Calculated properties

Task: estimate the LAK result for BeZn₄Se₅ [I4̄m2] (remark: doubtful: it includes the strain energy of another functional's geometry).
Answer: formation energy -0.9 eV per atom

Task: estimate the PET-MAD-S 1.6 (machine-learned potential) result for Na₂RbS₃ [Amm2].
Answer: formation energy -1.0 eV per atom

Q: What does DFT-LDA give for CrGaS2Cl2 [Pmm2] (remark: doubtful: it includes the strain energy of another functional's geometry)?
A: The formation energy is -1.0 eV per atom.

Q: What does DFT (PBE) give for K₅AgS₃ [P6̄2m] (remark: doubtful: it includes the strain energy of another functional's geometry)?
A: The formation energy is -0.8 eV per atom.

Q: What does optB88-vdW give for Mo₄Cr₂CN [P3̄m1] (remark: doubtful: it includes the strain energy of another functional's geometry)?
A: The formation energy is 0.1 eV per atom.

Task: estimate the DFT (PBEsol) result for InAlO3 [R-3c].
Answer: formation energy -2.3 eV per atom

Q: What does DFT-LDA give for Ga₂Ge₄O₁₁ [P1̄] (remark: doubtful: it includes the strain energy of another functional's geometry)?
A: The formation energy is -1.9 eV per atom.

Task: estimate the r2SCAN+D3(BJ) result for BaLaBi₂Sb₂ [Cm] (remark: doubtful: it includes the strain energy of another functional's geometry).
Answer: formation energy -0.7 eV per atom

Q: What does PW91 give for Nb₂W₂C₃N [Fmm2] (remark: doubtful: it includes the strain energy of another functional's geometry)?
A: The formation energy is -0.4 eV per atom.

Task: estimate the DFT (PBE) result for Y2In3BAs6 [Cm].
Answer: formation energy -0.3 eV per atom

Task: estimate the PET-MAD-S 1.6 (machine-learned potential) result for AlIn₂GaAs₂Sb₂ [Pmm2].
Answer: formation energy -0.3 eV per atom

Q: What does DFT (PBE) give for Na₂Ca₂AsSb [P4mm]?
A: The formation energy is -0.7 eV per atom.

Task: estimate the DFT-LDA result for Ac2ZnGe [Fm-3m].
Answer: formation energy -0.4 eV per atom

Q: What does PBE+D3 give for Al2SiO5 [C2/c]?
A: The formation energy is -2.9 eV per atom.
As measured, Al2SiO5 (sillimanite, Pnma) has a formation enthalpy of -2587.8 kJ/mol (298 K).

Task: estimate the DFT-LDA result for ScInN₂ [P4/mmm] (remark: doubtful: it includes the strain energy of another functional's geometry).
Answer: formation energy -1.1 eV per atom

Task: estimate the r2SCAN meta-GGA result for GeSi9C2 [Cm].
Answer: formation energy 0.2 eV per atom

Q: What does DFT (PBE) give for ZrSiO₄ [P2₁]?
A: The formation energy is -3.0 eV per atom.
When ZrSiO4 (zircon, I41/amd) is measured, the formation enthalpy is -2033.4 kJ/mol.

Q: What does DFT (PBE) give for IrCu₂ [P3̄m1]?
A: The formation energy is 0.1 eV per atom.

Task: estimate the DFT-LDA result for Al3NAs2 [P3m1] (remark: doubtful: it includes the strain energy of another functional's geometry).
Answer: formation energy -0.5 eV per atom

Q: What does DFT (PBEsol) give for Y₂NClI₂ [P4̄m2]?
A: The formation energy is -1.2 eV per atom.

Q: What does DFT (PBEsol) give for Cs2SiBrI5 [I4mm]?
A: The formation energy is -1.1 eV per atom.

Task: estimate the PBE+D3(BJ)+SOC result for NaCuHgTe₂ [P4̄m2] (remark: doubtful: it includes the strain energy of another functional's geometry).
Answer: formation energy -0.1 eV per atom

Task: estimate the rev-vdW-DF2 result for Pb₂Sc₂Se₅ [P3m1] (P3m1 ordering, 29% unlike pairs).
Answer: formation energy -1.1 eV per atom

Q: What does DFT (PBE) give for NiSb [F4̄3m]?
A: The formation energy is 0.2 eV per atom.
In experiments on NiSb (P63/mmc), the formation enthalpy is -66 kJ/mol (298 K, thermochemical tables).